At the HISS+SOC level, the Pt-Pb compound PtPb₂ (I4/mcm, #140) shows a calculated E_gap of 0.00 eV.

At the DFT (r2SCAN) level, the (1 1 0) facet of Co-Cu-Ga compound Co₅CuGa₄ (P4/mmm, #123) (thickness t = 6.0 Å) (remark: doubtful) shows a work function Φ of 4.76 eV.

According to DFT-PBEsol, HfPdCu (I4mm) has an electronic DOS in a window of about ±0.2 eV centered on the Fermi energy of 0.397 states/eV per atom, a Fermi-surface average of vF of 4.937 10⁵ m/s, a Voigt–Reuss–Hill shear modulus of 62.12 GPa, an E_VRH of 165.9 GPa, a C11 of 203.6 GPa and a C12 of 159.3 GPa.

According to HISS+SOC, a sheet of indium aluminum sulfide (InAlS₃) (C2/m, #12) (2 ML) has a calculated direct band gap of 3.225 eV.

At the DFT-PBEsol level, the (0 0 1) facet of potassium samarium fluoride (KSmF₄) (Pnma, #62) (thickness t = 15.3 Å) shows a total magnetic moment per atom of 0.83 μB per atom.

According to DFT (r2SCAN), the (1 0 0) facet of Ag-Al compound AgAl₃ (P4/nmm, #129) (thickness t = 8.6 Å) has a surface energy σ of 0.98 J m⁻².

According to DFT-PBEsol, the (1 0 1) facet of Mg-Co-Ga compound MgCo₅Ga₄ (P4/mmm, #123) (thickness t = 11.2 Å) has a surface energy σ of 2.35 J m⁻².

At the DFT-PBEsol level, tin replacing indium in Hf-Au-In compound Hf₂Au₂In (P4₂/mnm, #136) (site fraction 1/8) shows an electronic DOS in a window of about ±0.4 eV centered on the Fermi energy of 0.565 states/eV per atom.

According to hybrid DFT (HSE06), the (11-20) surface of MgHg2Zn2Te5 (R3m) (4.5 Å film) has a surface energy σ of 0.16 J m⁻².

According to optPBE-vdW, the (0001) facet of Mn-Ga-Sn compound Mn₂Ga₂Sn (P-3m1, #164) (thickness t = 5.0 Å) has a calculated E_gap of 0.00 eV.

According to DFT (r2SCAN), the (0 1 0) facet of Ba-Co-Ga compound BaCo₂Ga₅ (Immm, #71) (thickness t = 10.3 Å) (remark: doubtful) has an electronic DOS in a window of about ±0.2 eV centered on the Fermi energy of 0.410 states/eV per atom.

According to SCAN, NbSn₂PtTe₂Se₆ (P-1, #2) (remark: doubtful: it includes the strain energy of another functional's geometry) has an energy of mixing ΔE_mix (reference states: NbSn₂PtTe₈ and NbSn₂PtSe₈, both in space group P2/m) of 3.858 meV per atom.

As measured, CsAu3Se2 (P-3m1) has a volume of 29.64 Å³/atom (diffraction). At the DFT (r2SCAN) level, cesium gold selenide (CsAu₃Se₂) (C2/m, #12) shows an atomic volume of 31.5 Å3/atom.

At the DFT-PBEsol level, ordered Mg₀.₂₅Zn₀.₇₅Se₀.₅Te₀.₅ (Cmm2, #35) shows a bulk elastic modulus of 52 GPa.

According to DFT-PBEsol, the (1 0 0) ordered In₀.₂Al₀.₈P₀.₂Sb₀.₈ surface (I-4, #82) (thickness t = 9.6 Å) has an electron affinity of 4.30 eV.

At the DFT (LDA) level, the (1 0 0) CASN surface (P2₁, #4) (thickness t = 9.8 Å) shows an ionization energy of 4.01 eV.